{"compound": "CuTlSe₂", "space_group": "I-42d", "method": "r2SCAN+rVV10", "crystallographic density Dx [g cm⁻³]": 7.00, "E_hull (compound itself excluded from the hull) [meV/atom]": 10, "cohesion energy [eV per atom]": 3.25, "total density of states (TDOS) at EF [per eV per atom]": 0.02, "measured": "density 7.11 g/cm³ (chalcopyrite, L.T.)"}
{"compound": "Ba₂CN₂Br₂", "space_group": "C2/m", "method": "DFT-HSE06", "computed bandgap [eV]": 5.1}
{"compound": "kesterite ZnAg₂GeS₄", "space_group": "I-4", "method": "DFT-r2SCAN", "static εr": 9}
{"compound": "α-barium pentafluoroaluminate", "method": "DFT-HSE06", "computed bandgap [eV]": 10.0}
{"compound": "RuBe4", "space_group": "Cmcm", "system": "(112) surface", "method": "DFT-PBEsol", "surface formation energy [J m-2]": 2.5}
{"compound": "MgNa₆Cl₈ Suzuki phase", "system": "(311) surface", "method": "DFT-r2SCAN", "surface formation energy [J m-2]": 0.4}
{"compound": "Bi₂Au₂Ca₃", "space_group": "Cmmm", "system": "(021) surface", "method": "DFT-r2SCAN", "surface formation energy [J m-2]": 0.6}
{"compound": "Cu2Al2SeS3", "space_group": "C2", "method": "DFT-HSE06", "net magnetization [Bohr magnetons per atom]": 0.0}
{"compound": "ordered Mg₀.₅Hg₀.₅Se", "space_group": "I-42d", "system": "temperature: 300, mass of: Hg, mass: 24.3", "method": "Boltzmann equation in r2SCAN+rVV10, with Hg's mass set to 24.3", "Tr(κph)/3 at T = 300 K from the phonon Boltzmann equation at the r2SCAN level, with one atomic species assigned a different mass [W/(m·K)]": 1.75, "maximum directional κL at 300 K from the r2SCAN phonon Boltzmann transport equation with one element's mass modified [W/(m·K)]": 1.78, "lattice thermal conductivity along the least conductive direction at 300 K (BTE, r2SCAN, one element's atomic mass modified) [W/(m·K)]": 1.73, "κL,max/κL,min at 300 K (r²SCAN, BTE, mass of one element modified)": 1.03, "direction-averaged κL at 300 K without isotope scattering (r2SCAN phonon BTE, modified atomic mass for one element) [W/(m·K)]": 1.76, "mean phonon Γ/ω at 300 K (r2SCAN BTE, atomic mass of one species altered) [%]": 5.03}
{"compound": "Cu₂Gd₂As₃O", "space_group": "P4/nmm", "system": "(104) surface", "method": "DFT-r2SCAN", "surface formation energy [J m-2]": 0.8}
{"compound": "Ag2CdSiS4", "space_group": "Pmn21", "method": "DFT-HSE06", "computed bandgap [eV]": 2.2, "measured": "band gap 2.56 eV (powder, diffuse reflectance)"}
{"compound": "ordered Mg₀.₅Hg₀.₅F₂", "space_group": "P2₁/c", "system": "(10-2) surface", "method": "DFT-r2SCAN", "surface formation energy [J m-2]": 0.6}